We ran DFT-PBEsol on PbFe2SnO6 (No. 123) (at 1.5 GPa) and found that its unit cell dimension a is 3.789 Å, its lattice constant c is 7.571 Å, its mass per unit volume is 8.150 g/cc and its mean NN distance is 2.042 Å.

When WCrO6 (No. 38) is calculated with TPSS (remark: doubtful: it includes the strain energy of another functional's geometry), the ΔH_f is -1.69 eV/atom.

We ran DFT-PBEsol on BHfN2Cl (No. 119) and found that its mean atomic volume is 13.2 Å^3/atom.

We ran DFT-r2SCAN on LaTiNO2 (No. 24) and found that its ΔH_f is -3.05 eV/atom.

We ran DFT-PBEsol on ordered Cd0.5Hg0.5S0.5Se0.5 (No. 156) (-1% biaxial strain in the (0001) plane) and found that its strain energy per atom is 1.638 meV atom⁻¹ and its mean biaxial stress (tension positive) is -0.904 GPa.

We ran DFT-PBEsol on ordered In0.8Ga0.2As0.2Sb0.8 (No. 166) and found that its ΔH_f is 0.00 eV/atom.

When TaMo2ReS8 (No. 10) is calculated with rev-vdW-DF2, the ΔH_f is -0.76 eV/atom.

We ran DFT-r2SCAN on ordered Sn0.125Si0.375Ge0.5 (No. 8) (-0.8% biaxial strain in the (001) plane) and found that its mean atomic volume is 22.8 Å^3/atom.

We ran B3LYP on ordered Ga0.5Al0.5N (No. 156) (+3% biaxial strain in the (0001) plane) and found that its calculated band gap E_g is 4.19 eV.

We ran DFT-PBEsol on 4H hexagonal silver (started as P63/mmc) (remark: doubtful) and found that its mean Fermi velocity ⟨v_F⟩ is 13.68 10⁵ m/s.

In the lab, unstrained BiVO4 (Pbcn) shows a volume of 13.51 Å³/atom (diffraction). We ran MACE-MPA-0 (machine-learned potential) on BiVO4 (bismuth vanadate) (No. 125) (+0.8% uniaxial strain along [100]) and found that its mean atomic volume is 13.1 Å^3/atom.

When Ge (Fd-3m) is measured, the volume is 22.64 Å³/atom (298 K, diffraction). We ran r2SCAN+D3(BJ) on Ge (germanium) and found that its mean atomic volume is 22.6 Å^3/atom.

Measurements on unstrained LiFePO4 (olivine, orthorhombic, Pnma) find an ordered moment of 4.09 μB (for Fe, quoted from earlier work). We ran LDA+U on LiFePO4 (lithium iron phosphate) (No. 148) (+1.5% biaxial strain in the (0001) plane) (remark: not the ground state) and found that its maximum atom-resolved spin moment is 3.720 Bohr magnetons.

When 2H-barium manganite (No. 194) (-2% biaxial strain in the (10-10) plane) is calculated with DFT-PBEsol (remark: not the ground state), the total magnetic moment per atom is 0.50 μB per atom.

We ran DFT-PBEsol on Nb4ZrN5 (No. 166) (at 6 GPa) and found that its calculated band gap E_g is 0.00 eV.

We ran rSCAN on RuTiSi4 (No. 166) and found that its density of states N(E) averaged over approximately E_F ± 0.2 eV is 0.343 states/eV per atom.